Calculated properties

rhombohedral NbVB2C (R3m, no. 160); DFT (PBEsol); rigidity modulus: 192 GPa; modulus of elasticity in tension: 476 GPa
triclinic Gd5Sc3O12 (P-1, no. 2); hybrid DFT (HSE06); theoretical electronic band gap: 5.94 eV
orthorhombic Sr3Bi2S5F2 (Imm2, no. 44); hybrid DFT (HSE06); magnetic moment per atom: 0.00 μ_B/atom
CrB-type tantalum monoboride; DFT (r2SCAN); B_0: 301 GPa [measured: bulk modulus = 302 GPa (compression measurement)]
hexagonal Mg7In4 (P-6m2, no. 187); DFT (r2SCAN); B_0: 45 GPa
rhombohedral BiSbS3 (R3m, no. 160), (0001) slab; DFT (r2SCAN); surface formation energy: 0.03 J/m2
NbMoSi4 (P4/mmm), (103) surface; DFT (r2SCAN); surface formation energy: 2.14 J/m2
tetragonal YAu2Si2 (I4/mmm, no. 139); DFT (r2SCAN); heat of formation: -0.59 eV per atom
rhombohedral ZnPt3O7 (R-3, no. 148); hybrid DFT (HSE06); heat of formation: -0.66 eV per atom
rhombohedral Ga3SiAs3 (R3, no. 146); DFT (r2SCAN); heat of formation: -0.35 eV per atom
monoclinic TlLa2Mo2O8(AsO4) (C2/c, no. 15); DFT (r2SCAN); theoretical electronic band gap: 2.48 eV
hexagonal ScNb3O6 (P6322, no. 182); r2SCAN, of the electrons alone, at long wavelengths; n: 3.049; birefringence magnitude: 1.142
orthorhombic MgFeRhO4 (Imma, no. 74); r2SCAN+U; theoretical E_g^dir: 1.29 eV
monoclinic chromium(III) tantalate (CrTaO4) (P2/m, no. 10); r2SCAN+U; V/N: 11.4 Å^3/atom
triclinic Li3Nb4O12 (P1, no. 1); DFT (r2SCAN); density: 4.51 g/cm3; ΔE vs. competing phases: 87 meV per atom; cohesive energy: 6.06 eV per atom
orthorhombic LiGe (Cmcm, no. 63); DFT (r2SCAN); rigidity modulus: 21 GPa; modulus of elasticity in tension: 53 GPa